| formula | space group | case | method | remark | result | lab value |
|---|---|---|---|---|---|---|
| hexagonal MnAl5 intermetallic | P-62m | (10-10) facet, thickness t = 4.0 Å | LDA | doubtful: it includes the strain energy of another functional's geometry | E_surf 1.56 J/m^2 | - |
| ZrNbMoIr | F-43m | neutral Mo vacancy, 32-atom cell | r2SCAN | - | average displacement of first-nearest-neighbor atoms away from the defect site -0.042 Å; maximum host-atom displacement 0.107 Å | - |
| hexagonal N3 Si1 Ti4 | P63/mmc | - | PBEsol | - | ΔEf -1.67 eV atom⁻¹ | - |
| tetragonal Ca4ZnAl intermetallic | P4/mmm | (110) facet, thickness t = 13.0 Å | OFR2 | - | vacuum work function 3.02 eV | - |
| (11-20) rhombohedral Pb2 S1 Te1 surface | R3m | thickness t = 6.4 Å | HISS | - | calculated smallest direct gap 1.967 eV | - |
| orthorhombic BaCaSn intermetallic | Pnma | (001) facet, thickness t = 4.8 Å | PBEsol | - | electron affinity χ 1.80 eV | - |
| tetragonal Fe2Co3 intermetallic | I4/mmm | neutral iron-on-cobalt antisite defect (8-fold site), 25-atom supercell | PBEsol | - | average displacement of first-nearest-neighbor atoms away from the defect site -0.004 Å; maximum host-atom displacement 0.009 Å | - |
| (010) orthorhombic As3 In4 P1 surface | Pmn21 | thickness t = 17.1 Å | HISS | - | electron affinity χ 4.04 eV | - |
| trigonal CaZnGe (calcium zinc germanide) | P31m | neutral zinc-on-germanium antisite defect (3-fold site), 27-atom supercell | r2SCAN | - | DOS within ~0.4 eV of EF 0.209 states/eV per atom | - |
| AgCuZn2 | I-4m2 | (100) surface, 3.7 Å film | SCAN+rVV10 | doubtful | DOS within ~0.2 eV of EF 0.438 states/eV per atom | - |
| monoclinic As2 Ga5 P2 Sb1 | C2 | silicon-on-gallium substitution (next to 2 As and 2 P), site fraction 1/15 | HSE06 | doubtful: it includes the strain energy of another functional's geometry | substitutional energy 2.01 eV | - |
| Ruddlesden–Popper Sr3Ti2O7 | I4/mmm | Ga substituting for Ti, 1 in 8 | B1WC | doubtful: the moment doesn't fit the electron count, so bands are partly filled on this k-mesh | calculated widest band gap in the vicinity of the Fermi level 2.581 eV; calculated highest occupied to lowest unoccupied eigenvalue gap 0.000 eV; total spin magnetic moment of the cell 0.500 μ_B; max. atomic spin moment ms 0.120 μ_B | undoped Sr3Ti2O7 (I4/mmm): band gap = 3.22 eV (powder, photoelectrochemical photocurrent spectrum) |
| tetragonal Ba3 Fe2 O5 Te1 | P4/mmm | phosphorus-on-oxygen substitution (site 2 of 2), site fraction 1/15 | r2SCAN+rVV10 | not the ground state; doubtful: the cells may differ in a second way, such as a distortion that only some of them made, so their differences needn't come from the stated change | DOS within ~0.4 eV of EF 0.229 states/eV per atom; near-EF spin polarization -40.75 % | - |
| hexagonal CoPd intermetallic | P-6m2 | nickel-on-palladium substitution (site 1 of 2), 25% Ni substitution | AM05 | - | DOS within ~0.4 eV of EF 1.132 states/eV per atom; near-EF spin polarization -57.62 %; total spin magnetic moment of the cell 8.527 μ_B; max. atomic spin moment ms 1.852 μ_B | - |
| monoclinic In5Al3As8 (indium aluminum arsenide) | Cm | - | HSE06 | - | calculated widest band gap in the vicinity of the Fermi level 1.201 eV; calculated highest occupied to lowest unoccupied eigenvalue gap 1.201 eV | - |
| tetragonal Ba4Ca5 intermetallic | I4/mmm | - | r2SCAN | - | lattice parameter a 12.44 Å; c-axis lattice parameter 6.166 Å | - |
| Mg2C3 | Pnnm | Re substituting for Mg, 1 in 16 | TM | doubtful: the moment doesn't fit the electron count, so bands are partly filled on this k-mesh | total spin magnetic moment of the cell 0.554 μ_B; max. atomic spin moment ms 0.279 μ_B | - |
| hexagonal La3CoAl3Si2 (lanthanum cobalt aluminum silicide) | P-62m | (10-10) facet, thickness t = 18.4 Å | LDA | - | vacuum work function 2.93 eV | - |
| monoclinic Sc3Au2Ga4 intermetallic | C2/m | (001) facet, thickness t = 7.3 Å | SG4 | - | DOS within ~0.2 eV of EF 0.548 states/eV per atom | - |
| V5S8 | C2/m | - | optPBE-vdW | - | max. atomic spin moment ms 1.631 μ_B | ordered moment = 1.5 μB (for V, neutron diffraction) |
| Ti3Ni4As4 | I-42m | neutral He interstitial, 33-atom cell, from the pure elements | OFR2 | doubtful: it includes the strain energy of another functional's geometry | formation energy E_f 0.87 eV | - |
| orthorhombic Nb4Pt intermetallic | Fmmm | neutral niobium-on-platinum antisite defect, Nb-rich environment, 35 atoms per supercell | r2SCAN | - | formation energy E_f -0.16 eV | - |
| orthorhombic Pt4TiSi3 (platinum titanium silicide) | Cmm2 | - | HSE06 | doubtful: it includes the strain energy of another functional's geometry | ΔEf -0.71 eV atom⁻¹ | - |
| tetragonal BaIrRhSi2 (barium iridium rhodium silicide) | I-4m2 | (100) facet, thickness t = 8.2 Å | PBEsol | - | vacuum work function 3.79 eV | - |